Calculated properties

| Crystal | Symmetry | Case | Functional | Remark | Result | experimental value |
|---|---|---|---|---|---|---|
| bandylite (H₄CuBO₄Cl) | - | - | r²SCAN | - | largest atomic spin magnetic moment 0.749 μB | - |
| FeSeO4 | Pmn21 | - | LDA | not the ground state | largest atomic spin magnetic moment 3.506 μB | - |
| orthorhombic lanthanum vanadium trioxide | Pnma | - | HSE | not the ground state | largest atomic spin magnetic moment 1.606 μB | ordered moment 1.3 μB (distorted perovskite, for V, neutron scattering) |
| hexagonal potassium chromite | P6₃/mmc | - | PBEsol+SOC | not the ground state | largest atomic spin magnetic moment 2.830 μB; maximum absolute local orbital moment 0.035 μB | - |
| tetragonal americium(III) oxychloride | P4/nmm | (100) surface plane, slab thickness = 7.9 Å | HSE | - | largest atomic spin magnetic moment 5.368 μB | - |
| rhombohedral LiOsF₆ | R3̄ | (101̄0) surface plane, slab thickness = 4.6 Å | GGA-PBEsol | - | largest atomic spin magnetic moment 1.582 μB | - |
| triclinic ordered Mo₂.₅W₀.₅FeS₄ | P1 | - | r²SCAN | - | largest atomic spin magnetic moment 3.365 μB; mixing energy relative to Mo₃FeS₄ and W₃FeS₄ in the P1̄ structure -3.4 meV per atom | - |
| brannerite-type UTi₂O₆ | - | (110) surface plane, slab thickness = 13.7 Å | GGA-PBEsol | - | largest atomic spin magnetic moment 1.449 μB | - |
| ZnP2O4H4 | Pmma | neutral P interstitial, 44-atom cell | r²SCAN+D3(BJ) | doubtful | largest atomic spin magnetic moment 0.129 μB | - |
| cubic CrAsTe | P2₁3 | (001) surface plane, slab thickness = 12.5 Å | HSE | - | largest atomic spin magnetic moment 3.264 μB | - |
| hexagonal LaMn₃Ge₂ | P6₃/mmc | copper substitutional on manganese (7-fold site), with 16.7% copper | WC | - | largest atomic spin magnetic moment 3.278 μB | - |
| LiSrCrF6 | P312 | neutral F vacancy, 27-atom cell | GGA-PBEsol | doubtful: two programs disagree under PBEsol | largest atomic spin magnetic moment 3.463 μB | - |
| CuSiF6 | P-1 | - | r²SCAN | - | largest atomic spin magnetic moment 0.826 μB | - |
| hexagonal gadox | P3̄m1 | (101̄1) surface plane, slab thickness = 8.9 Å | HISS | - | largest atomic spin magnetic moment 6.935 μB | - |
| Cs2NaCrF6 | Fm-3m | (110) surface, 6.1 Å film | GGA-PBEsol | - | largest atomic spin magnetic moment 2.454 μB | - |
| LaFe | R-3m | (11-20) surface, 3.9 Å film | HSE | doubtful: the result may owe much to the strain of another method's geometry | largest atomic spin magnetic moment 2.505 μB | - |